Computed values

Within PBEsol, TiNi3 [No. 59] (pressure: 5 GPa) is found to have a volume of 11.1 Å³/atom. Experiment gives TiNi3 (P63/mmc) at ambient pressure a volume of 11.67 Å³/atom (diffraction).
Within r2SCAN, Zr3Ru2Si4 [No. 12] is found to have a formation energy of -0.88 eV/atom.
Within r2SCAN, Mg2Y3Ga [No. 164] is found to have a density of states within about 0.2 eV of the Fermi level of 0.837 states/eV per atom, a shear modulus (Hill average) of 34.06 GPa, a Young's modulus (Hill average) of 83.96 GPa, an elastic constant C11 of 112.2 GPa, an elastic constant C12 of 30.91 GPa and an elastic constant C13 of 16.00 GPa.
Within r2SCAN, K2CdTiO4 [No. 82] ([001], [110] shear strain component = +2.25%) (remark: doubtful) is found to have a hole mass (harmonic mean over directions) of 5.644 m_e.